First-principles data

According to r2SCAN meta-GGA, tetragonal NbMnH (space group P4/nmm) has an average volume per atom of 12.1 Å^3/atom.
According to r2SCAN meta-GGA, tetragonal Pt5SnSi (space group P4/mmm) has an average volume per atom of 15.9 Å^3/atom.
According to r2SCAN+rVV10, orthorhombic Ca2MoCl6 (space group Pmm2) has an average volume per atom of 25.0 Å^3/atom.
According to r2SCAN+U, RbCoO2 (space group Pna21) has an average volume per atom of 16.4 Å^3/atom.
According to GGA-PBE, spinel CdCr2O4 has an average volume per atom of 11.7 Å^3/atom. Experimentally, CdCr2O4 (Fd-3m) has a volume of 11.34 Å³/atom (diffraction).
At the r2SCAN meta-GGA level, tetragonal TiNbO2 (space group P4mm) shows an average volume per atom of 11.8 Å^3/atom.
At the r2SCAN meta-GGA level, rhombohedral GdBi2O4F (space group R-3m) shows an average volume per atom of 15.3 Å^3/atom.
At the r2SCAN meta-GGA level, orthorhombic LiMn4Zn4Ge4 (space group Imm2) shows an average volume per atom of 15.4 Å^3/atom.
According to r2SCAN meta-GGA, chalcopyrite CuAlSe2 (space group I-42d) has an average volume per atom of 21.6 Å^3/atom. Measurements on it find a volume of 21.54 Å³/atom (diffraction).
According to r2SCAN+U, orthorhombic K3CrO(CO3)2 (space group Cmmm) has an average volume per atom of 13.9 Å^3/atom.
At the r2SCANh level, tetragonal Ba2PbTiO5 (space group P4mm) shows an average volume per atom of 15.6 Å^3/atom.
According to r2SCANh, triclinic LiCo3FeS5 (space group P1) has an average volume per atom of 19.1 Å^3/atom.
At the r2SCAN+U level, orthorhombic SrCr2O4 (space group Pmmn) shows an average volume per atom of 12.6 Å^3/atom. Experimentally, SrCr2O4 (Pmmn) has a volume of 12.51 Å³/atom (diffraction).
At the r2SCAN meta-GGA level, tetragonal Nb4O5 (space group I-4m2) shows an average volume per atom of 12.3 Å^3/atom. Measurements on Nb4O5 (P42/nmc) find a volume of 11.83 Å³/atom (diffraction).
According to r2SCAN+rVV10, monoclinic BaGdI5 (space group C2/c) has an average volume per atom of 45.5 Å^3/atom.
At the r2SCAN meta-GGA level, rhombohedral K2FeIO6 (space group R3) shows an average volume per atom of 14.8 Å^3/atom.
At the r2SCAN meta-GGA level, tetragonal CoNiBe3 (space group P4/mmm) shows an average volume per atom of 8.4 Å^3/atom.
At the GGA-PBE level, PrIrCuGe2 (space group P4/nmm) shows an average volume per atom of 18.8 Å^3/atom.
According to HSE06 hybrid DFT, K3Au3Sb2 (space group R-3m) has an average volume per atom of 31.4 Å^3/atom. When K3Au3Sb2 (R-3m) is measured, the volume is 29.83 Å³/atom (diffraction).
At the GGA-PBE level, cubic EuTiO3 (space group Pm-3m) shows an average volume per atom of 12.1 Å^3/atom. Experiment gives EuTiO3 (Pm-3m) a volume of 11.91 Å³/atom (diffraction).
According to r2SCAN meta-GGA, tetragonal RbFeF4 (space group P4/mbm) has an average volume per atom of 15.4 Å^3/atom. Experiment gives RbFeF4 (Pbcm) a volume of 15.30 Å³/atom (diffraction).
At the r2SCAN meta-GGA level, trigonal BiAlIrO6 (space group P312) shows an average volume per atom of 12.1 Å^3/atom.
At the r2SCAN meta-GGA level, CuMn2F6 (space group C2) shows an average volume per atom of 12.2 Å^3/atom.
According to r2SCAN+rVV10, orthorhombic MgAgP (space group Fddd) has an average volume per atom of 20.5 Å^3/atom.
According to HSE06 hybrid DFT, CsKMg2F6 (space group Fm-3m) has an average volume per atom of 14.0 Å^3/atom.
According to r2SCAN meta-GGA, tetragonal TlSr2YCu2O7 (space group P4/mmm) has an average volume per atom of 13.2 Å^3/atom.
At the r2SCAN meta-GGA level, rhombohedral Tl3CrWCl9 (space group R3m) shows an average volume per atom of 26.4 Å^3/atom.
At the GGA-PBE level, orthorhombic Cs2ZrSe3 (space group Cmcm) shows an average volume per atom of 38.8 Å^3/atom.
According to r2SCAN meta-GGA, trigonal Cd (space group P-3m1) has an average volume per atom of 23.1 Å^3/atom. Experiment gives Cd (P63/mmc) a volume of 21.59 Å³/atom (diffraction).
At the GGA-PBE level, hexagonal NaMn6Ge6 (space group P6/mmm) shows an average volume per atom of 14.5 Å^3/atom.
According to r2SCAN meta-GGA, orthorhombic Sc3Pt4Si4 (space group Immm) has an average volume per atom of 16.9 Å^3/atom.
According to r2SCAN+U, calcite-type VBO3 (space group R-3c) has an average volume per atom of 9.0 Å^3/atom. In the lab, it shows a volume of 8.64 Å³/atom (diffraction).